First-principles data

When LaBi2Te2I5 in Pm, No. 6 is calculated with HSE06+D3, the net magnetic moment μ is 0.00 Bohr magnetons per atom.
We ran DFT (r2SCAN) on Mg3In in I4/mmm, No. 139 and found that its width of the photon-energy interval showing hyperbolic behaviour is 0.00 eV, its chroma is 1, its perceptual lightness L* is 94, its a* is 1, its b* color value (+ yellow, − blue) is 0.00 and its lowest principal plasma energy is 7.95 eV.
When Ag2IF·H2O in P21 is calculated with r2SCAN+rVV10, the mean atomic volume is 15.7 Å³ per atom.
When AgScP2S6 in P-31c, No. 163 is calculated with DFT (r2SCAN), the electronic part of the relative permittivity (εel) is 6.14.
When NaC8 in R3m is calculated with r2SCAN+rVV10, the theoretical density is 2.01 g/cm3, the ΔE vs. competing phases is 28 meV per atom, the cohesive energy is 6.95 eV atom⁻¹ and the Fermi-level density of states is 0.27 per eV per atom.
We ran DFT (r2SCAN) on Ba2CdPtO4 in P4/mmm, No. 123 and found that its E_form is -1.84 eV atom⁻¹.
We ran r2SCAN+rVV10 on CsHgScI6 in R3, No. 146 and found that its net magnetic moment μ is 0.00 Bohr magnetons per atom.
When ordered In0.25Al0.75Se in R3m, No. 160 is calculated with an independent-particle absorption spectrum (r2SCAN+rVV10, shifted to HSE06's gap), the birefringence at 589 nm is 0.068, the refractive index at 589 nm is 2.76 and the theoretical absorption onset relative to the band gap is 0.92 eV.
When CuZn2AlS4 in I-4 is calculated with DFT (r2SCAN), the theoretical density is 3.83 g/cm3, the ΔE vs. competing phases is 3 meV per atom and the cohesive energy is 3.75 eV atom⁻¹.
When TaIr in Pmma is calculated with r2SCAN, from the Fermi surface, the average Drude plasma frequency is 5.34 eV.
When Re4Al11 in P-1, No. 2 is calculated with r2SCAN+rVV10, the theoretical density is 7.70 g/cm3, the ΔE vs. competing phases is 3 meV per atom, the cohesive energy is 5.23 eV atom⁻¹ and the Fermi-level density of states is 0.28 per eV per atom.
When B2 ScRh is calculated with DFT (PBEsol), the phonon contribution to the resistivity at T = 300 K along the best-conducting axis is 3.59 μΩ cm, the maximum-to-minimum directional resistivity ratio is 1.00, the resistivity due to phonon scattering at 77 K, calculated with Ziman's formula is 0.52 μΩ cm, the temperature coefficient of the phonon-limited resistivity at 300 K is 0.37 % per K, the Drude relaxation time at 300 K is 64.7 fs and the Drude plasma frequency ωp from PBEsol is 4.59 eV.
We ran DFT (r2SCAN) on sodium zinc fluoride in R3c, No. 161 and found that its mean atomic volume is 11.9 Å³ per atom. As measured, NaZnF3 (Pnma) has a volume of 11.72 Å³/atom (293 K, diffraction).
When LuCoGa5 in P4/mmm is calculated with DFT (r2SCAN), the solar-weighted absorptance of a planar surface is 42 %, the plasmonic figure of merit −ε′/ε″ at 633 nm is 0.00, the reflectivity R(λ = 633 nm) is 51 % and the visible light transmittance of a film 10 nm thick is 17 %.
We ran r2SCAN+rVV10 on Tl2LaI5 in P21/m and found that its smallest splitting between the lowest and next conduction bands near the conduction band minimum is 0.00 eV, its minimum energy spacing between the highest and second-highest valence bands near the band edge is 0.00 eV, its abs(Ec↑ − Ec↓) is 0.00 eV and its absolute VBM offset between spin channels is 0.00 eV.
When TiVH3 in Pmm2, No. 25 is calculated with DFT (r2SCAN), the E_form is -0.37 eV atom⁻¹.
When Tl2TiF6 in P-3m1 is calculated with DFT (r2SCAN), the electronic part of the relative permittivity (εel) is 3.11, the lowest zone-center optical phonon frequency is 37 cm^-1, the highest zone-centre vibrational frequency including the LO shift is 642 cm^-1 and the mean infrared-active phonon frequency is 56 cm^-1.
When rubidium tetrachlorocuprate in Cmce, No. 64 is calculated with optB86b-vdW, the mean atomic volume is 27.7 Å³ per atom. Measurements on it find a volume of 28.70 Å³/atom (diffraction).
When CsCuTeO3 in C2/m, No. 12 is calculated with DFT (r2SCAN), the theoretical density is 4.76 g/cm3, the ΔE vs. competing phases is 52 meV per atom and the cohesive energy is 3.73 eV atom⁻¹.
When NaSbF6 in P312 is calculated with DFT (r2SCAN) (remark: without LO-TO splitting), the highest Γ-point phonon frequency is 648 cm^-1.
When Cs2AgCoF6 in Fm-3m, No. 225 is calculated with r2SCAN+rVV10, the mean atomic volume is 15.9 Å³ per atom.
We ran r2SCAN+rVV10 on Cs2NaPS4 in C2 and found that its net magnetic moment μ is 0.00 Bohr magnetons per atom.
When PtSnTe in Pca21, No. 29 is calculated with hybrid DFT (HSE06), the theoretical energy band gap is 0.18 eV.
We ran isotropic Eliashberg theory in PBEsol on ZrNbC2 in P63/mmc and found that its Tc (isotropic Migdal–Eliashberg) is 27.5 K.
When Y2PdAu in Fm-3m is calculated with DFT (PBE), the net magnetic moment μ is 0.00 Bohr magnetons per atom.
When Be2PN3 in Imm2 is calculated with DFT (r2SCAN), the theoretical energy band gap is 3.28 eV.
When NbGeSb in P4/nmm is calculated with r2SCAN+rVV10, the net magnetic moment μ is 0.00 Bohr magnetons per atom.
We ran hybrid DFT (HSE06) on CsLiTe in P-6m2, No. 187 and found that its net magnetic moment μ is 0.00 Bohr magnetons per atom.
When lithium sodium carbonate in P-62m, No. 189 is calculated with HSE06+D3, the E_form is -1.94 eV atom⁻¹.
We ran DFT (r2SCAN) on LuMgIn in P-62m, No. 189 and found that its ωp,min over all directions is 2.04 eV, its max. eigenvalue of the ωp tensor is 2.74 eV, its root mean square Fermi velocity is 6.06 10⁵ m/s, its bulk resistivity times mean free path, ρ0λ is 58.0 10⁻¹⁶ Ω m², its resistivity times electron mean free path along the axis where the product is smallest is 41.9 10⁻¹⁶ Ω m² and its resistivity times electron mean free path along the axis where the product is largest is 71.7 10⁻¹⁶ Ω m².
We ran DFT (PBEsol) on Nb5Ga13 in Cmmm, No. 65 and found that its PBEsol orientation-averaged coefficient of linear thermal expansion α at 300 K in the full quasiharmonic approximation is 11.3 ×10⁻⁶ K⁻¹, its PBEsol thermal expansion mode cancellation ratio −α_neg/α_pos at 300 K is 0.0 % and its PBEsol Bα² (bulk modulus B at 0 K, mean linear CTE α at 300 K) is 15.4 J/(m³ K²).
We ran r2SCAN+rVV10 on Ca2HgF6 in P-3m1, No. 164 and found that its mean atomic volume is 13.5 Å³ per atom.